Computed values

thortveitite-type As₂Mg₂O₇ by DFT-r2SCAN -> photon energy at which the absorption coefficient reaches 10 μm⁻¹ 5.465 eV, optical reflectance for 589 nm light 7.742 %, index of refraction at 589 nm 1.771, optical extinction coefficient at a wavelength of 589 nm 0.000, index of refraction at 193 nm 1.985, optical extinction coefficient at a wavelength of 193 nm 0.413
FeIr₂Mo (Pmmm) by DFT (LDA) (remark: not the ground state; doubtful: it includes the strain energy of another functional's geometry) -> ΔH_f -0.2 eV per atom
In₄PbPd₆Sn (C2/m) by r2SCAN+rVV10 -> volume per atom 18 Å^3/atom
ZnSc4As4S (R3m), -0.5% uniaxial strain along [11-20] by DFT-r2SCAN -> strain energy per atom 0.088 meV per atom, uniaxial stress (tension positive) -0.176 GPa
Hf₉Ni₁₁ (I4/m) by DFT-PBEsol -> volume per atom 15 Å^3/atom
AuPd₃Zr₄ (Pm) by MS-PBEl (remark: doubtful: it includes the strain energy of another functional's geometry) -> ΔH_f -0.7 eV per atom
CS₂Sc₄Se (P1̄) by DFT-r2SCAN -> ΔH_f -1.8 eV per atom
C12H16CdN2S8 (C2/m), -1.6% biaxial strain in the (010) plane by r2SCAN+D3(BJ) -> volume per atom 13 Å^3/atom
C₆H₆Te₆ (P2₁/c) by r2SCAN+SOC (remark: doubtful) -> orientationally averaged effective hole mass (harmonic average) 1.346 m0
Ag₃S₄TiTl (P4̄3m) by DFT-PBEsol -> static dielectric constant κ 9
Cd₂Mn₂SSe₃ (P1), -1.2% uniaxial deformation along [001] by AK13 -> orientationally averaged effective hole mass (harmonic average) 0.749 m0, maximum local spin moment 4.494 μ_B
SnSi8C (R3m) by vdW-DF3-opt2 -> volume per atom 20 Å^3/atom
CrPt (P4/mmm) by WC -> density of states N(E) averaged over approximately E_F ± 0.4 eV 0.918 states/eV per atom, maximum local spin moment 1.815 μ_B [expt.: CrPt (CuAu (L1_0) type, P4/mmm): ordered moment = 2.24 μB (for Cr, 298 K, neutron diffraction)]
Hg₃MnSe₄ (P4̄3m), +1% equibiaxial strain in (111) by HSEsol -> maximum local spin moment 4.438 μ_B
CoFeLa₂Si₄ (Amm2) by DFT-PBEsol -> volume per atom 17 Å^3/atom
MoTiV₄ (F4̄3m) by PET-OMat-S (machine-learned potential) -> longitudinal sound speed in the polycrystalline material 5.890 km/s, transverse sound velocity v_t of the polycrystalline aggregate 2.560 km/s, Debye temperature Θ_D from the average sound velocity 352.6 K
C₃Te₈ (P1̄), P = 1 GPa by r2SCAN+D3(BJ) -> volume per atom 28 Å^3/atom
S₈Ti₃Zr (P2/m) by r2SCAN+D3(BJ) -> E − E(R3̄m ordering) 2.727 meV per atom
CdSe₅Sn₄ (I4/m) by DFT-PBEsol -> volume per atom 26 Å^3/atom
Mo₂O₃ (R3̄c), +2% uniaxial deformation along [112̄0] by DFT-PBEsol -> volume per atom 10 Å^3/atom
Co₆NiPt (C2/m) by PET-OMat-S (machine-learned potential) -> ΔH_f 0.0 eV per atom
AsLaPt (I4₁md) by DFT-PBEsol -> density of states N(E) averaged over approximately E_F ± 0.2 eV 0.486 states/eV per atom, G_VRH 41.13 GPa, Hill-averaged Young's modulus 110.6 GPa, C11 164.6 GPa, C12 85.61 GPa, C13 89.24 GPa
AuGaTe₂ (R3̄m) by DFT-r2SCAN -> ΔH_f -0.1 eV per atom
CH₆BF₄N₃ (R3m), P = 2 GPa by HISS -> calculated bandgap 8.2 eV [expt.: CH6BF4N3 (R3m) at ambient pressure: optical gap = 6.42 eV (UV transmission cut-off edge)]